Calculations on GeP [No. 164] (with the lattice vectors of SiP) with HSE12 (remark: doubtful: so small a gap may close between the k-points) yield a calculated band gap of 0.1 eV. When unstrained GeP (C2/m) is measured, the band gap is 0.9 eV.
Calculations on Cs4Cu3Ag [No. 25] with BEEF-vdW yield a calculated band gap of 0.0 eV.
Calculations on InGa4AlNSb5 [No. 8] with SCAN+rVV10 yield a calculated band gap of 0.0 eV.
With HISS+SOC, we obtain for MgPd2Zn3 [P6/mmm] a calculated band gap of 0.0 eV.
Calculations on TiIrRhCd [F-43m] with r2SCAN yield a calculated band gap of 0.0 eV.
Calculations on InGa2B2P5 [No. 160] (at 1.5 GPa) with HISS yield a calculated band gap of 1.1 eV.
With HSEsol, we obtain for ordered Mg0.5Zn0.5O [No. 12] (-2% [010] uniaxial strain) a calculated band gap of 3.9 eV. In experiments on Mg0.5Zn0.5O (alloy), the band gap is 4.5 eV (film, metastable solid solution).
Calculations on MgAs2 [No. 98] with rMS-RPBEl yield a calculated band gap of 1.1 eV.
With HSE06, we obtain for LaScPt2 [Amm2] a calculated band gap of 0.0 eV.
Calculations on Ba2GeSe4 [No. 40] (biaxial ε_∥ = -1.6%, (001) plane) with OFR2 yield a calculated band gap of 1.9 eV.
With HSE06, we obtain for ScAu2Ga [No. 225] a calculated band gap of 0.0 eV.
Calculations on MgSc2GeN4 [No. 121] with HSE06 yield a calculated band gap of 4.0 eV.
With r2SCAN+D4, we obtain for Ag2CS3 [No. 11] (remark: doubtful: the gap is so narrow that the bands may be crossed or inverted) a calculated band gap of 0.1 eV.
With HSE06, we obtain for CdHgSTe [R3m] (-1.2% biaxial strain in the (10-10) plane) a calculated band gap of 0.0 eV.
With M08-SO, we obtain for CdZn3O4 [Amm2] a calculated band gap of 4.5 eV. Experiment gives CdZn3O4 (alloy, P63mc) a band gap of 2.46 eV (film, near-band-edge luminescence).
With vdW-DF-cx, we obtain for SrZn3Ag2 [No. 191] a calculated band gap of 0.0 eV.